crystal  symmetry  case  functional  remark  net magnetic moment [μB per atom]  experiment
MnSeTe  -  sheet  HSE06  -  1.05  -
MoCoRhGa  P4/nmm  1 + 1 superlattice  PBEsol  -  0.25  -
tetragonal Pd3Co  I4/mmm, No. 139  -  HISS  -  0.79  Pd3Co (alloy, Fm-3m): saturation moment per atom 0.85 μB (magnetic induction)
tetragonal RhMn3Ti2Zr2  P4mm, No. 99  (2,2) superlattice  LAK  doubtful  0.65  -
rhombohedral GdKSe2  R-3m, No. 166  -  PBEsol  -  1.75  -
PtPdCo3  Imm2  -  r2SCAN  -  1.28  -
GdH3  P63/mmc  -  r2SCAN  -  1.75  -
orthorhombic VGd2AsO8  Pmma, No. 51  (2,2) superlattice  r2SCAN  -  1.17  -
tetragonal PtRhFe  I4mm, No. 107  -  PBEsol  not the ground state  0.97  -
NbRuCoAl  F-43m  -  LDA  -  0.12  -
HfTiI5Br  Amm2  2 + 2 superlattice  LDA  doubtful: the k-mesh, or the interpolation on it, may be too coarse  0.06  -
La2AlFeO6  R-3m  2 + 2 superlattice  HSE06  -  0.50  -
tetragonal IrFe3Ti4  P4/mmm, No. 123  -  LDA  -  0.03  -
tetragonal Ga2Al2Co3Mn  P4/mmm, No. 123  (4,4) superlattice  PBEsol  doubtful: a reported test of magnetic order or of stability may not show what is said of it  0.26  -
orthorhombic Ir7Ni2CoFe2  Cmm2, No. 35  (2,2) superlattice  HSE06  -  1.00  -
orthorhombic AuNi4  Immm, No. 71  -  MS-B86bl  -  0.56  -